Simulation summary

According to DFT-PBEsol, Hg3MgZn3Se7 (space group P1) has a CBM effective mass of 0.04 m_0.
At the DFT-PBEsol level, YCuAl (space group No. 12) (at the lattice parameters of YCuZn) shows a ρ(300 K) of 31.9 μΩ·cm.
According to hybrid DFT (HSE06), CsRbCd2P2 (space group P4mm) (+1.6% biaxial strain in the (001) plane) has a minimum optical phonon frequency ω_min at the Γ point (imaginary modes negative) of 59.09 1/cm.
At the DFT (r2SCAN) level, GaAl5Sb6 (space group C222) shows a B0 of 56 GPa.
According to DFT (r2SCAN), MgZrN2 (space group No. 166) has a minimum optical phonon frequency ω_min at the Γ point (imaginary modes negative) of 164.3 1/cm, a direction-averaged lattice contribution to the thermal conductivity at 300 K of 16.54 W/(m·K), an in-plane (⊥ c) lattice thermal conductivity at 300 K of 19.02 W/(m·K), a lattice thermal conductivity in the c direction at 300 K of 11.58 W/(m·K) and a mean κ_lat of the monoisotopic crystal at T = 300 K of 17.11 W/(m·K).
At the hybrid DFT (HSE06) level, Ca3NSb (space group No. 194) shows a volume of 24.2 Å³ per atom. In experiments on Ca3NSb (Pm-3m), the volume is 22.87 Å³/atom (diffraction).
At the PET-OMAD-S (machine-learned potential) level, iridium monoboride (space group No. 63) shows a volume of 10.2 Å³ per atom.
At the SevenNet-l3i5 (machine-learned potential) level, Ba2Ag2S2Se (space group No. 12) ((001) in-plane biaxial strain of +3%) shows an energy relative to the unstrained structure of 11.57 meV atom⁻¹ and a ⟨σ∥⟩ (tension positive) of 2.078 GPa.
At the AM05 level, LiScAlBiO6 (space group R3) (+1.5% uniaxial strain along [1-100]) shows an energy relative to the unstrained structure of 1.240 meV atom⁻¹ and a uniaxial stress σ (positive in tension) of 2.505 GPa.
At the hybrid DFT (HSE06) level, MnSi2 (space group P6422) (on the lattice of VSi2) shows a theoretical energy band gap of 0.00 eV.
According to DFT (r2SCAN), ordered BeCd0.5Zn1.5Te3 (space group No. 156) has a minimum optical phonon frequency ω_min at the Γ point (imaginary modes negative) of 25.08 1/cm, a direction-averaged optical dielectric constant of 7.476 and a n∞ (orientational average) of 2.734.
According to DFT (LDA), MnFe2Al (space group Fm-3m) (on the lattice of MnFe2Ga) has a density of states within about 0.2 eV of the Fermi energy of 0.720 states/eV per atom, a mean carrier speed at the Fermi energy of 1.030 10⁵ m/s, a spin polarization ratio near the Fermi energy of 82.71 % and a largest on-site spin moment of 2.023 Bohr magnetons.
According to DFT-PBEsol, RuSi2 (space group Fm-3m) has an E_form of -0.30 eV/atom. Measurements on RuSi2 (phase not stated) find a formation enthalpy of -16 kcal/mol (298 K).
At the DFT (LDA) level, V5RhZn2 (space group No. 115) shows a theoretical energy band gap of 0.00 eV.
At the DFT-PBEsol level, B3NP2 (space group No. 44) (+2.4% [001] uniaxial strain) shows a minimum optical phonon frequency ω_min at the Γ point (imaginary modes negative) of 286.7 1/cm, a direction-averaged lattice contribution to the thermal conductivity at 300 K of 113.6 W/(m·K) and a mean κ_lat of the monoisotopic crystal at T = 300 K of 119.4 W/(m·K).
According to DFT (r2SCAN), ordered In0.75Ga0.25P0.5Sb0.5 (space group No. 160) ((0001) in-plane biaxial strain of +3.6%) has an εzz (z normal to the (0001) plane) of -1.806 %.